Simulation summary

[optB86b-vdW] Pb1 Te2 (#166): volume = 33 Å^3/atom
[r²SCAN+rVV10] La5 Sb1 Te4 (#166): volume = 34 Å^3/atom
[r2SCAN] Pd1 Pt8 Tc2 (#12): volume = 15 Å^3/atom
[r2SCAN] As1 Sn2 Th6 (#189): volume = 30 Å^3/atom
[r²SCAN+rVV10] Sc5Bi4Te (I4/m): volume = 26 Å^3/atom
[HSE06] beta-bismuth oxide: volume = 18 Å^3/atom; vs expt.: volume 16.88 Å³/atom (diffraction)
[r2SCAN] ruthenium dioxide (#141): volume = 12 Å^3/atom; vs expt.: RuO2 (P42/mnm): volume 10.46 Å³/atom (diffraction)
[r²SCAN+U] Bi2 Ni1 O6 (#149): volume = 13 Å^3/atom